Calculated properties

Task: estimate the HISS+SOC result for the (11-20) surface of ScAgTe2 (R3m) (4.2 Å film).
Answer: electron affinity 3.56 eV

Task: estimate the r2SCAN+rVV10 result for monoclinic IrNi4Pd3Si8 (Cm, no. 8).
Answer: density of states within about 0.4 eV of the Fermi level 0.280 states/eV per atom

Q: What does rev-vdW-DF2 give for Se incorporated on the Mo sublattice in cubic perovskite BaMoO3 (Pm-3m, no. 221) (25% Se) (remark: doubtful: the average over energy may be far from the value at the Fermi level itself, and can even change the other way)?
A: The density of states within about 0.4 eV of the Fermi level is 0.369 states/eV per atom.

Task: estimate the BEEF-vdW result for D019 Fe3Ge (P63/mmc).
Answer: density of states within about 0.4 eV of the Fermi level 0.745 states/eV per atom, spin polarisation near the Fermi level -26.57 % and largest spin moment on one atom 2.146 μB
Measurements on Fe3Ge (P63/mmc) find an ordered moment of 2 μB (hexagonal kagome, Mn3Sn type, for Fe).

Q: What does r2SCAN+D3(BJ) give for Sc incorporated on the Ca sublattice (18-fold site) in monoclinic Au9Ca3Sn2 (C2/m, no. 12) (1 in 6)?
A: The substitution energy is 0.12 eV.

Task: estimate the GGA-PBEsol result for a (11-20)-oriented film of Gd2O3 (about 7 Å thick, with Ga for the outermost Gd).
Answer: largest spin moment on one atom 6.771 μB

Q: What does r²SCAN give for a neutral Se vacancy defect (site 1 of 2) in rhombohedral BiInSe2 (R3m, no. 160) (28-atom cell)?
A: The mean outward shift of the defect site's first shell of neighbours is -0.075 Å and the largest shift of a host atom is 0.182 Å.

Task: estimate the BEEF-vdW result for a neutral Te vacancy defect (next to 1 Hf and 2 Zr) in monoclinic Hf3S5Te3Zr (Pm, no. 6) (24-atom cell) (remark: doubtful: the moment doesn't fit the electron count, so bands are partly filled on this k-mesh).
Answer: theoretical gap between filled and empty levels 0.000 eV

Q: What does GGA-PBEsol give for a neutral Sb vacancy (site 2 of 4) in Bi2Sb4Se3Te6 (P3m1) (45-atom cell, from the pure elements) (remark: doubtful: it includes the strain energy of another functional's geometry)?
A: The formation energy is 2.02 eV.

Q: What does GGA-PBEsol give for tetragonal Cd2HgPbSe4 (I-42m, no. 121)?
A: The electron effective mass is 1.17 electron masses.

Task: estimate the HISS result for the (100) surface of Co2Ge3O8 (C2/m) (14.3 Å film).
Answer: magnetic moment 0.46 μB per atom

Q: What does r²SCAN give for the (11-20) facet of rhombohedral C4Cr2NbTa (R-3m, no. 166) (7.7 Å film)?
A: The work function is 4.39 eV.

Task: estimate the r²SCAN result for La incorporated on the Y sublattice in trigonal IrScY (P31m, no. 157) (1 in 9).
Answer: density of states within about 0.4 eV of the Fermi level 0.944 states/eV per atom

Q: What does GGA-PBEsol give for rhombohedral V4W (R-3m, no. 166) (remark: without LO-TO splitting)?
A: The highest zone-center phonon is 268 cm⁻¹.

Task: estimate the LDA result for tetragonal Ba2HfS6Ti (P4mm, no. 99).
Answer: theoretical band gap 0.00 eV

Q: What does SOGGA give for the (11-20) surface of NaYTl2Cl6 (R-3) (11.3 Å film)?
A: The ionization energy is 6.79 eV.

Q: What does r²SCAN give for NiRu2Cu2Al5 (Cm)?
A: The density of states within about 0.4 eV of the Fermi level is 0.447 states/eV per atom.

Q: What does TM give for a neutral Nb antisite on the W site in orthorhombic NbRu2Ta3W2 (Pmm2, no. 25) (32-atom cell)?
A: The density of states within about 0.4 eV of the Fermi level is 0.556 states/eV per atom.

Task: estimate the HSEsol result for a (010)-oriented film of Cu2S3Si (about 11 Å thick (on the ordered crystal's own axes)).
Answer: theoretical smallest direct gap 1.229 eV

Q: What does GGA-PBEsol give for rhombohedral GaLuO3 (R-3c, no. 167)?
A: The formation energy is -2.68 eV per atom.

Task: estimate the LDA result for the (010) facet of orthorhombic CdSe4TeZn4 (Imm2, no. 44) (4.1 Å film) (remark: doubtful: it includes the strain energy of another functional's geometry).
Answer: surface energy 0.39 J/m²

Task: estimate the r²SCAN result for tetragonal ScSnSr (P4/nmm, no. 129).
Answer: volume 31.6 Å³ per atom

Task: estimate the r²SCAN result for the (100) facet of tetragonal Ni2Si2Yb (I4/mmm, no. 139) (7.8 Å film) (remark: doubtful).
Answer: density of states within about 0.2 eV of the Fermi level 1.689 states/eV per atom

Q: What does rMS-RPBEl give for a neutral In vacancy defect (site 2 of 2) in rhombohedral InO3Sc (R3, no. 146) (40-atom cell, from the pure elements) (remark: doubtful: it includes the strain energy of another functional's geometry)?
A: The formation energy is 6.74 eV.